Computed values

Formula  Space group  System  Functional  Result  experiment
chalcopyrite silver gallium disulfide  I-42d  -  GLLB-SC  calculated band gap 2.30 eV  band gap 2.7 eV (77 K, photoluminescence excitation)
Cd3SeTe2  P-3m1  with the lattice vectors of Sn3SeTe2  HSE06  calculated band gap 0.00 eV  -
CaLaIr3Rh  R-3m  -  PBEsol  volume per atom 18.0 Å³ per atom  -
CoPd2Zn  P4mm  +0.75% (001) biaxial strain  LDA  average DOS within approximately ±0.2 eV of the Fermi level 0.854 states/eV per atom; mean magnitude of the group velocity on the Fermi surface 2.934 10⁵ m/s; spin polarization P close to the Fermi level -57.73 %; largest atomic spin magnetic moment 1.500 μB; MAE (positive for easy axis) 0.101 meV/atom; uniaxial magnetocrystalline anisotropy constant Ku (positive for easy axis) 1.265 MJ/m³  -